Calculated properties

GGA-PBEsol run on RbLiH₂I₄ (space group I222, #23) finished: lowest optical phonon at the zone centre (negative if imaginary) = 22.16 cm⁻¹, mean electronic relative permittivity = 3.634, long-wavelength refractive index (mean over directions) = 1.906
HSE06 hybrid DFT run on SrMgPtGe₂ (space group I-4m2, #119), (001)-plane biaxial strain: +2.25%, cell clamped out of plane finished: lowest optical phonon at the zone centre (negative if imaginary) = 62.21 cm⁻¹
PET-OMat-S (machine-learned potential) run on Hf₂CoN (space group Cmcm, #63) finished: lowest optical phonon at the zone centre (negative if imaginary) = 69.97 cm⁻¹
GGA-PBEsol run on Ta₂Pb (space group I4/mmm, #139) finished: lowest optical phonon at the zone centre (negative if imaginary) = 119.8 cm⁻¹
PET-OMat-S (machine-learned potential) run on Al₈PAs₆Sb (space group R3m, #160) finished: lowest optical phonon at the zone centre (negative if imaginary) = 34.02 cm⁻¹, mean lattice thermal conductivity at 300 K = 27.32 W/(m K), lattice thermal conductivity across the c axis at 300 K = 33.33 W/(m K), lattice thermal conductivity along the c axis at 300 K = 15.30 W/(m K), mean lattice thermal conductivity at 300 K with a single isotope of each element = 27.43 W/(m K)
Tersoff (force field) run on SiGe (space group Amm2, #38), sheared by +1.5% between the [100] and [001] axes finished: lowest optical phonon at the zone centre (negative if imaginary) = 124.6 cm⁻¹
SevenNet-l3i5 (machine-learned potential) run on SnGeSi (space group P3m1) finished: lowest optical phonon at the zone centre (negative if imaginary) = 47.35 cm⁻¹
DFT-LDA run on Sc₂PSe (space group P4/mmm, #123) finished: lowest optical phonon at the zone centre (negative if imaginary) = 117.8 cm⁻¹
rVV10 run on gamma′-GaSe (space group R-3m) finished: lowest optical phonon at the zone centre (negative if imaginary) = 55.49 cm⁻¹, mean lattice thermal conductivity at 300 K = 11.04 W/(m K), lattice thermal conductivity across the c axis at 300 K = 15.56 W/(m K), mean lattice thermal conductivity at 300 K with a single isotope of each element = 11.46 W/(m K); vs expt.: GaSe (P-6m2): thermal conductivity = 2 W/(m K) (single crystal, along c, 300 K, read from curves of Guseinov & Rasulov 1966); GaSe (phase not stated): thermal conductivity = 9 W/(m K) (in the basal plane)
HSE06 hybrid DFT run on InGaAsP (space group P-4m2, #115) finished: lowest optical phonon at the zone centre (negative if imaginary) = 54.46 cm⁻¹
MACE-MPA-0 (machine-learned potential) run on HfTe (space group I4₁md, #109) finished: lowest optical phonon at the zone centre (negative if imaginary) = 85.14 cm⁻¹
GGA-PBEsol run on Fe6SnGe (space group P4/mmm), on the lattice of Fe6GaGe finished: lowest optical phonon at the zone centre (negative if imaginary) = 134.4 cm⁻¹